Q: What does r2SCAN give for Y$_4$Zr$_2$As$_5$P in Cm?
A: The average volume per atom is 22.7 A^3/atom.

Q: What does HSE06 give for SrSnS$_2$ in Cm?
A: The average volume per atom is 26.8 A^3/atom.

Q: What does HSE06 give for In$_5$Sb$_2$PS$_3$ in Pmm2?
A: The average volume per atom is 31.4 A^3/atom.

Q: What does MACE-MPA-0 (machine-learned potential) give for Ta$_2$SnO$_6$ in C2/m?
A: The average volume per atom is 15.0 A^3/atom.
In experiments on Ta2SnO6 (Cc), the volume is 12.85 Å³/atom (diffraction).